TaSbSe5 (Pm, no. 6), pressurized to 1 GPa; DFT (LDA) (remark: doubtful: it relaxed to a cell whose proportions differ from the given one's by over 8%); atomic volume 26.6 Å^3/atom
LiTlBr2 (P4/mmm, no. 123); PET-OMAD-S (machine-learned potential); lowest optical phonon frequency at Γ (imaginary shown as negative) -159.6 1/cm
GeSe2 (germanium diselenide) (Ibam, no. 72); PBE+D3; conduction-band effective mass 0.49 m₀
WMo3S4Te4 (Pm), -3% biaxial strain in the (001) plane; MS2; m_h* (harmonic average over directions) 2.105 m₀
KCrSSe (R3m); DFT-PBE; atomic volume 22.2 Å^3/atom
BaSnZr2O6 (Pmm2, no. 25); MACE-MPA-0 (machine-learned potential); atomic volume 15.4 Å^3/atom
ordered Sb2Se0.5Te2.5 (C2/m, no. 12); PW91; atomic volume 33.4 Å^3/atom
Na2Cu2TeO6 (C2/m), +1.5% uniaxial strain along [001], other dimensions held; DFT-PBEsol (remark: doubtful); conduction-band effective mass 5.05 m₀
Mg6O5S (P2/m, no. 10), under uniaxial strain of -2.25% in the [010] direction, other dimensions fixed; DFT (LDA) (remark: doubtful); m_h* (harmonic average over directions) 0.517 m₀
InGaO3 (Pnma, no. 62); DFT-PBEsol; atomic volume 10.6 Å^3/atom; vs experiment: InGaO3 (P63/mmc): volume 11.42 Å³/atom (diffraction)
SrCdHf2O6 (Fm-3m, no. 225); DFT-PBEsol; compression modulus 178 GPa
ordered Hf0.5Ti0.5Ta0.5Nb0.5N2 (P2/m, no. 10); DFT-PBEsol; lattice parameter a 5.330 Å; b 3.086 Å; lattice constant c 5.384 Å; ρ 11.06 g/cm³; average nearest-neighbor distance 2.174 Å; interaxial angle β in the conventional cell 109.4 °